First-principles data

With DFT-r2SCAN, we obtain for Lu3AlO6 (space group Cmc21) a theoretical energy gap of 4.67 eV. With DFT-r2SCAN, we obtain for Co3Pd (space group R-3m) a theoretical energy gap of 0.00 eV. With revTPSS, we obtain for Rh3PtGe4 (space group Pm) a theoretical energy gap of 0.00 eV. With DFT-HSE06, we obtain for LaIr4Sn3Sb9 (space group R3) a theoretical energy gap of 0.47 eV. Calculations on Zn2Ta2O7 (space group C2/m) with DFT-HSE06 yield a theoretical energy gap of 5.13 eV. With DD-r²SCANH with spin-orbit coupling, we obtain for CsCuWTe4 (space group I-4) a theoretical energy gap of 1.22 eV. With DFT-HSE06, we obtain for WMoS4 (space group Amm2) a theoretical energy gap of 1.47 eV. As measured, WMoS4 (alloy, P63/mmc) has a band gap of 1.4 eV (photoluminescence at ambient conditions). Calculations on Ba3Ca(PF6)8 (space group Fmm2) with HSE06+D3 yield a theoretical energy gap of 10.07 eV. With DFT-r2SCAN, we obtain for ZrPtSn (space group F-43m) a theoretical energy gap of 1.12 eV. Calculations on Ba35PtO36 (space group Amm2) with r²SCAN0 yield a theoretical energy gap of 4.22 eV. With DFT-HSE06, we obtain for SnSi2O5 (space group Pnna) a theoretical energy gap of 4.60 eV. Calculations on GdYBiSc3O6(O2)3 (space group P1) with DFT-HSE06 yield a theoretical energy gap of 4.41 eV.